Computed values

With r²SCAN, we obtain for Li4Pt5O12 in P2/m a ΔE_f of -1.1 eV per atom.
With HSE06, we obtain for Cs3AgAu2Sb2 in C2/m a computed energy gap of 1.6 eV.
As measured, SrAuBi (P63/mmc) has a volume of 28.80 Å³/atom (diffraction). With r²SCAN, we obtain for SrAuBi in P-6m2 a cell volume per atom of 31 Å^3/atom.
Calculations on V5C2N3 in I4/mmm (spin polarization neglected) with r²SCAN yield a K_0 of 321 GPa.
Measurements on FeVO4 (Cmcm) find a volume of 11.86 Å³/atom (diffraction). Calculations on FeVO4 in I41md with r2SCAN+rVV10 yield a cell volume per atom of 10 Å^3/atom.
With r2SCAN+rVV10, we obtain for RaThF6 in R-3c a ΔE_f of -4.3 eV per atom.
Calculations on CsSrPS4 in P21 with PBE yield a ΔE_f of -1.2 eV per atom.
With HSE06, we obtain for Tb5O4(SeO3)2Cl3 in C2/m (remark: 4f levels left out) a computed min. direct gap of 5.68 eV.
Calculations on Li2SrGeO4 in Ama2 with HSE06 yield a computed energy gap of 5.7 eV.
With r2SCAN+rVV10, we obtain for Co3Ti3SbTe3 in R3m (orbitals: Co Sb Te Ti) a Te p contribution to the monolayer valence band maximum of 35 %, a Ti s-orbital character of the VBM in the freestanding monolayer of 0.0 %, a Ti d-orbital contribution to the VBM of an isolated layer of 24 %, a proportion of cobalt s states at the bottom of the conduction band of a free-standing single layer of 0.0 %, a contribution of cobalt d orbitals to the bottom of the conduction band of an isolated single layer of 39 % and a proportion of antimony s states at the bottom of the conduction band of a free-standing single layer of 0.0 %.
With PBE, we obtain for Nb2CAs MAX phase a ΔE_f of -0.7 eV per atom.
Calculations on sodium arsenide in Fm-3m with HSE06 yield a computed energy gap of 0.9 eV.
With r²SCAN, we obtain for BaHgPb in P3m1 a D_calc of 8.34 g cm⁻³, an E_coh of 2.38 eV per atom and a total density of states (TDOS) at E_F of 0.412 per eV per atom.
With r²SCAN, we obtain for MgBe5P4 in P21/c a computed energy gap of 1.5 eV.
With r2SCAN+U, we obtain for LiFe2F6 in C2 a ΔE_f of -2.7 eV per atom.
With r²SCAN, we obtain for La3Sn5 in Cmcm a D_calc of 7.13 g cm⁻³, an E_compound − E_competing phases of 7 meV/atom, an E_coh of 4.31 eV per atom and a total density of states (TDOS) at E_F of 0.70 per eV per atom.
With HSE06, we obtain for cubic rubidium fluosilicate a cell volume per atom of 17 Å^3/atom.
With HSE06, we obtain for O2-lithium cobaltate in P63mc a computed min. direct gap of 4.33 eV.
Calculations on Cu4TiSe4 in P-42m with PBE yield a cell volume per atom of 21 Å^3/atom.
Calculations on KLuTe2 in P63/mmc with HSE06 yield a computed min. direct gap of 2.60 eV.
With r2SCAN+U, we obtain for nickel(II) oxalate in P21/c a magnetization M of 0.0 Bohr magnetons per atom.
Calculations on VOs3 in P63/mmc with PBE yield a ΔE_f of -0.1 eV per atom.
Calculations on Rb9Mn2Sb2Cl7 in I4/mmm with r2SCAN+rVV10 yield a D_calc of 3.31 g cm⁻³, an E_compound − E_competing phases of 12 meV/atom and an E_coh of 3.20 eV per atom.
With r2SCAN+rVV10, we obtain for ytterbium(II) bromide in Pnma a D_calc of 6.89 g cm⁻³, an E_compound − E_competing phases of 52 meV/atom and an E_coh of 3.87 eV per atom.
Calculations on Mn4Rh4IrSb in R3m with r2SCAN+rVV10 yield a cell volume per atom of 14 Å^3/atom.
With r²SCAN, we obtain for CaCeV2O8 in I-4m2 a rigidity modulus of 43 GPa and a Young's modulus E of 115 GPa.
Calculations on Cs4Ag2O in I4/mmm with PBE yield a ΔE_f of -0.4 eV per atom.
Calculations on KSi2O4Cl in R-3m with r2SCAN+rVV10 yield a D_calc of 2.07 g cm⁻³, an E_compound − E_competing phases of 75 meV/atom and an E_coh of 5.70 eV per atom.
Calculations on Li3CuS2 in I-42d with HSE06 yield a computed min. direct gap of 3.38 eV, a D_calc of 2.78 g cm⁻³ and an E_compound − E_competing phases of 6 meV/atom.
Calculations on Be2Fe(PO4)2 in P-4 with r2SCAN+U (remark: the magnetic order is undecided) yield a magnetization M of 0.3 Bohr magnetons per atom.
Calculations on Cs2PbCdF6 in Fm-3m with PBE yield a computed energy gap of 3.7 eV.
Calculations on PbNi3O6 in Cmcm with PET-OMat, harmonic (on a structure that the potential relaxed and DFT didn't) yield a wavenumber of the lowest-lying q = 0 optical phonon computed with an ML potential (negative for an unstable mode) of 54 cm-1, an ω_max(Γ) (MLIP, no LO-TO splitting) of 550 cm-1, a lowest vibrational wavenumber among modes that double the unit cell (machine-learned force field, negative when imaginary) of 34 cm-1, an imaginary soft-mode frequency from an ML potential (most negative value, 0 if none) of 0 cm-1, a highest phonon frequency from a machine-learned interatomic potential of 559 cm-1 and a mean phonon frequency ⟨ω⟩ (MLIP) of 308 cm-1.